With AM05, we obtain for Ni2InSb(100) surface (space group Pmn2_1) (3.8 Å film) a D(E) averaged from about 0.2 eV below to about 0.2 eV above E_F of 0.754 states/eV per atom.
Calculations on the (11-20) surface of Hg2SSe (space group P3m1) (4.3 Å film) with PET-MAD-S 1.6 (machine-learned potential) yield a surface energy γ of 0.17 J m-2.
With DFT-LDA, we obtain for GeSi2N4 (space group Cc) a calculated widest band gap in the vicinity of the Fermi level of 3.167 eV and a calculated HOMO-LUMO gap of 3.167 eV.
Calculations on the Ir_{Rh} defect in Li4RhH4 (space group I4/m) (1 in 4) with r2SCAN meta-GGA (remark: doubtful: it includes the strain energy of another functional's geometry) yield a substitution energy E_sub of -0.05 eV.
Calculations on an isolated sheet of AlOCl (space group Pmmn) (3 layers) with PBE+D3 yield an E_vac − E_CBM of 2.18 eV.
With r2SCAN meta-GGA, we obtain for Co2Ni2AlIn3 (space group I4mm) (remark: doubtful: it includes the strain energy of another functional's geometry) a mixing energy relative to CoNiIn2 and CoNiAl2 in the P4/mmm structure of 43.94 meV/atom.
Calculations on Li4PCl (space group R-3m) with MACE-MPA-0+D3(BJ) (machine-learned potential) yield a formation energy from the elements of -1.03 eV atom⁻¹.
With DFT (PBEsol), we obtain for Ag2CuSb (space group Pmn2_1) a cell parameter a of 4.579 Å, a b-axis lattice constant of 5.156 Å, a unit cell dimension c of 5.858 Å, a density ρ of 9.630 g/cc, an average nearest-neighbor distance of 2.801 Å and a minimum interatomic distance of 2.779 Å.
With PET-OMAD-S (machine-learned potential), we obtain for Y2Sc4AlGaN8 (space group Cmmm) an average volume per atom of 11.5 Å³/atom.
With r2SCAN meta-GGA, we obtain for the neutral F_{i} defect in Si2GeO6 (space group C2) (36-atom cell) a total magnetic moment per cell of 1 μ_B and a maximum site-projected spin moment of 0.500 μ_B.
With DFT (PBE), we obtain for BaSb2O6 (space group P-31m) a cell parameter a of 5.390 Å, a unit cell dimension c of 5.841 Å, a density ρ of 5.387 g/cc, an average nearest-neighbor distance of 2.105 Å and a minimum interatomic distance of 2.026 Å. Experimentally, it has a = 5.304, c = 5.76 Å (294 K, diffraction).
With r2SCAN meta-GGA, we obtain for TiTaGe2Si2(100) surface (space group C2) (4.2 Å film) a surface energy γ of 1.43 J m-2.
With DFT (PBEsol), we obtain for TaNbC2(11-20) surface (space group P-6m2) (5.5 Å film) an average nearest-neighbor distance of 2.072 Å, a slab thickness between the outermost nuclei of 4.107 Å and a minimum interatomic distance of 2.028 Å.
With DFT-LDA, we obtain for the neutral C_{i} defect in LuThAl6 (space group P-6m2) (24-atom cell, from the pure elements) (remark: doubtful: it includes the strain energy of another functional's geometry) a ΔE_f of 1.05 eV.
Calculations on TiIrO4 (space group P2_1/c) with SevenNet-l3i5 (machine-learned potential) (remark: without LO-TO splitting) yield a maximum zone-center phonon frequency (no LO-TO splitting) of 692 cm⁻¹.
Calculations on a film, in (010) orientation, of Ga2Se3 (about 12 Å thick, with Te for the outermost Se) with DFT (PBE) yield an E_vac − E_CBM of 4.05 eV.